DFT results

According to GGA-PBE, Si₄TiZr [Amm2] has a calculated energy gap of 0.00 eV.
At the WC level, zinc-blende CdS [F-43m] (+1.5% biaxial strain in the (111) plane) shows a calculated energy gap of 0.87 eV. Experiment gives unstrained CdS (zincblende, F-43m) a band gap of 2.31 eV (direct).
According to LDA, TiO2 [P6422] has a calculated energy gap of 3.40 eV. Experiment gives TiO2 (phase not stated) a band gap of 3.2 eV.
According to mBJ, paraelectric LiNbO₃ [R3̄c] has a calculated energy gap of 3.31 eV. Experimentally, LiNbO3 (R3c) has a band gap of 4.0 eV (approximate value).
At the PBE0@PBE level, CdHgZn2S4 [Cm] (at 3 GPa) shows a calculated energy gap of 2.64 eV.
According to HSE06, As₂Ge₂Te₅ [P3̄m1] (at 1.5 GPa) has a calculated energy gap of 0.41 eV.
According to HSE03, a freestanding sheet of MoSe₂Te₂W has a calculated energy gap of 0.40 eV.
According to HSE06@PBE, AlGaSb₂ [Cm] (+4.5% shear strain between [100] and [010]) has a calculated energy gap of 0.92 eV.
At the WC level, BaO₂Sr [R3̄m] (-1.5% biaxial strain in the (0001) plane) shows a calculated energy gap of 2.56 eV.
At the r2SCAN+rVV10 level, Hf₂Si [R3̄m] shows a calculated energy gap of 0.00 eV.
According to PBE+D3(BJ), HgSnSe3 [P3m1] (+2.4% uniaxial strain along [11-20]) has a calculated energy gap of 0.00 eV.
According to PW91, Mg2GeSiN4 [P21] (-0.5% biaxial strain in the (010) plane) has a calculated energy gap of 3.59 eV.
According to r²SCAN, BiMn₂O₆Sc [R3] (-2.4% biaxial strain in the (0001) plane) has a calculated energy gap of 0.27 eV.
At the LAK level, rutile SnO2 [P42/mnm] (+2.4% biaxial strain in the (110) plane, other dimensions held) shows a calculated energy gap of 1.32 eV. Experimentally, unstrained SnO2 (P42/mnm) has a band gap of 3.6 eV (300 K, optical).
According to HSE06@PBE, orthorhombic InLaO₃ [Pnma] (+1.5% uniaxial strain along [010], other dimensions held) has a calculated energy gap of 3.92 eV.
At the HSE06@PBE level, CdHfO₃ [C2/m] shows a calculated energy gap of 4.10 eV.
At the RPBE level, AlN [F-43m] (+2% uniaxial strain along [001]) shows a calculated energy gap of 3.26 eV. Measurements on unstrained AlN (zincblende, F-43m) find a band gap of 5.34 eV.
According to LDA, BiSbSe₂Te [R3m] (+1.5% biaxial strain in the (0001) plane) has a calculated energy gap of 0.18 eV. When unstrained BiSbSe2Te (phase not stated) is measured, the band gap is 0.3 eV (single crystal, approximate, bulk gap of topological insulator).
According to revTPSS, Mg2HgZnO4 [P4/mmm] (+1.5% biaxial strain in the (100) plane) has a calculated energy gap of 0.00 eV.
According to GGA-PBEsol, BaSrHfTiO6 [Pmm2] has a calculated energy gap of 2.55 eV.
At the GLLB-SC level, S₃W [P4̄2₁m] (at 0.5 GPa) shows a calculated energy gap of 1.18 eV.
At the PW91 level, Au₂In₃Ni [P3m1] shows a calculated energy gap of 0.00 eV.
At the GGA-PBEsol level, AsBrNNa [R3m] shows a calculated energy gap of 1.06 eV.
At the revPBE level, AgFOSr [P4/nmm] (at 8 GPa) shows a calculated energy gap of 0.57 eV.
According to PBE0, wurtzite AlP (-1% uniaxial strain along [1-100]) has a calculated energy gap of 3.30 eV. Experiment gives unstrained AlP (zincblende, F-43m) a band gap of 2.45 eV (298 K, indirect).
At the HSE06 level, AsIn₂P [P4̄m2] shows a calculated energy gap of 0.66 eV.
According to GGA-PBE, c-BN has a calculated energy gap of 4.47 eV. When it is measured, the band gap is 6.4 eV (zincblende, 300 K).
At the HSE06@PBE level, scheelite LaNbO₄ shows a calculated energy gap of 6.18 eV. As measured, LaNbO4 (monoclinic fergusonite, C2/c) has a band gap of 4.35 eV (powder, UV-vis diffuse reflectance).
At the GGA-PBEsol level, AlGaIn₂Sb₄ [Pm] shows a calculated energy gap of 0.00 eV.
According to PBEsol+D3(BJ), CdHgSeTe [R3m] has a calculated energy gap of 0.00 eV.
According to HSE06@PBE, a freestanding sheet of MoS₄W has a calculated energy gap of 2.37 eV.
According to WC, CeHfO₄ [C2/c] has a calculated energy gap of 1.99 eV.